DFT results

formula & symmetry & system & theory & remark & result & lab value \\
\hline
AlAg & P-6m2, No. 187 & - & WC & doubtful: it includes the strain energy of another functional's geometry & E_f -0.07 eV/atom & - \\
Bi2InSbTe3Se3 & - & sheet & HSE06@PBE & - & EA 4.56 eV & - \\
In3Al3P4As2 & Cm, No. 8 & - & HSE06 & - & calculated band-gap energy 2.12 eV & - \\
CsYZnTe3 & Cmcm & - & HSE06 & - & calculated band-gap energy 2.23 eV & - \\
InSc4Gd3O12 & P3m1, No. 156 & - & PBE & - & max. atomic spin moment ms 6.737 μB & - \\
face-centered cubic gold & - & (111) surface plane, 14.5 Å film & PBE & - & electron work function 5.19 eV & work function = 5.26 eV (fcc, single crystal, (111) face) \\
SnGeTe2 & Cm & (010) surface, 4.3 Å film & CHGNet 0.3.0 (machine-learned potential) & - & surface formation energy 0.12 J m⁻² & - \\
Zr3Si3N8 & R-3m, No. 166 & - & revPBE & - & E_f -0.82 eV/atom & - \\
antimony triselenide (Sb2Se3) & - & neutral selenium vacancy (VSe) (site 2 of 3) in a sheet, 30-atom cell & HSE06@PBE & - & calculated largest energy gap near the Fermi level 0.990 eV; calculated ε(lowest unoccupied) − ε(highest occupied) 0.990 eV & - \\
WSSe & Pm, No. 6 & 2D slab, 2 layers & PBE & doubtful & ionization potential (IP) 4.95 eV & - \\
Ge3Br2I4 & P-3m1, No. 164 & neutral iodine vacancy (VI) (site 2 of 2), 36-atom cell & HSE06@PBE & - & calculated largest energy gap near the Fermi level 1.193 eV; calculated ε(lowest unoccupied) − ε(highest occupied) 0.533 eV; total magnetic moment per cell 1 μB; max. atomic spin moment ms 0.092 μB & - \\
scandium aluminate (ScAlO3) & C2/m, No. 12 & - & rigid-ion Morse (force field) & - & atomic volume 10.9 A^3/atom & ScAlO3 (Pnma): volume = 9.30 Å³/atom (293 K, diffraction) \\
L12 lanthanum tristannide & Pm-3m, No. 221 & (111) surface plane, 13.7 Å film & PW91 & doubtful: it includes the strain energy of another functional's geometry & surface formation energy 0.42 J m⁻² & - \\
B4SbP3 & P-43m, No. 215 & neutral phosphorus antisite on the boron site (PB), 32-atom cell & GFN1-xTB (tight binding) & doubtful & calculated largest energy gap near the Fermi level 0.761 eV & - \\
AlGaInP3 & P3m1, No. 156 & - & LAK & - & CBM effective mass 0.18 m_0 & - \\
orthorhombic magnesium silicon nitride & - & (010) surface plane, 13.0 Å film & PET-OMat-S (machine-learned potential) & - & surface formation energy 1.95 J m⁻² & - \\
TiHfZr2Ba4O12 & I4mm, No. 107 & substitutional nitrogen on the oxygen site (NO) (site 5 of 5), 8.33% N & r2SCAN & - & total magnetic moment per cell 0.999 μB & - \\
RhRu3 & Pmmn, No. 59 & (010) surface plane, 6.5 Å film & PBE & - & average nearest-neighbor distance ⟨dNN⟩ 2.603 Å; vertical distance between the film's topmost and bottommost nuclei 4.248 Å; separation of the closest pair of atoms 2.586 Å & - \\
RuSc3C4 & Immm, No. 71 & (100) surface plane, 6.6 Å film & r2SCAN+D3(BJ)-ATM & - & DOS within ~0.2 eV of EF 0.630 states/eV per atom & - \\
aluminium oxychloride (AlOCl) & Pmmn, No. 59 & 2D slab, 2 layers & r2SCAN+D3(BJ) & - & average nearest-neighbor distance ⟨dNN⟩ 2.001 Å; vertical distance between the top and bottom atoms 12.76 Å; average interlayer spacing 7.780 Å & - \\
ZnAlGaSe4 & I-4 & - & PBEsol & - & bulk elastic modulus 42 GPa & - \\
WC-type niobium nitride & - & - & PBEsol & - & E_f -1.38 eV/atom & NbN (phase not stated): formation enthalpy = -56.2 kcal/mol, or -1.22 eV/atom (298 K) \\
TaGaC2 & R3m, No. 160 & (11-20) surface plane, 6.9 Å film & PBE0@PBE & - & calculated Eg^dir 2.138 eV & - \\
VCsBr3 & P63/mmc, No. 194 & - & LDA & not the ground state & magnetization M 0.60 μB per atom & - \\
Fe2CaPAs & I4mm, No. 107 & - & SevenNet-l3i5 (machine-learned potential) & - & C44 43.24 GPa; ν_VRH 0.284; aggregate compressional wave velocity VP 5.177 km/s; polycrystalline shear wave velocity 2.845 km/s; ΘD (elastic) 376.2 K & - \\
Ti2CN & R-3m & (11-20) surface, 7.5 Å film & PBEsol & - & electron work function 3.68 eV & - \\
Ga3ScO6 & R3, No. 146 & - & SevenNet-0 (machine-learned potential) & - & atomic volume 10.5 A^3/atom & - \\
Fe2CoPt & Cmcm & (001) surface, 6.1 Å film & PBEsol & - & electron work function 4.87 eV & - \\
IrSbS & Pmn21, No. 31 & (100) surface plane, 7.7 Å film & LDA & - & surface formation energy 1.70 J m⁻² & - \\
AuNiMn2Sb2 & R3m, No. 160 & - & PBEsol & - & DOS within ~0.2 eV of EF 0.285 states/eV per atom; spin polarisation near the Fermi level 24.53 %; max. atomic spin moment ms 3.861 μB & - \\
wurtzite lithium bromide & - & neutral bromine vacancy (VBr), 36-atom cell & r2SCAN & - & total magnetic moment per cell 0.999 μB; max. atomic spin moment ms 0.007 μB & - \\
B2 CoAl & Pm-3m & (110) surface, 8.1 Å film & PBE & - & electron work function 4.86 eV & - \\